DFT results

Formula; Space group; System; Theory; Theoretical band gap [eV]; measured
tetragonal CsO2; I4/mmm; +2.4% biaxial strain parallel to (001); WC; 0.00; -
Hg2SiTe4; C2; -; PBEsol; 0.48; -
LaWN3; C2/m; -; MS-PBEl; 0.30; LaWN3 (R3c): band gap = 1.2 eV (powder)
Sn2VTiS8; P-3m1; (0001) biaxial strain, ε∥ = -3.6%, ε⊥ = 0; PBEsol+SOC; 0.00; -
W2Nb3; C2/m; -; LDA; 0.00; -
In4SiS3; Pmmm; -; LDA; 0.00; -
Co5Y2As2; P4/mmm; -; LDA; 0.00; -
Al4PbBaS8; P422; +3% biaxial strain parallel to (100); HSE06; 4.00; -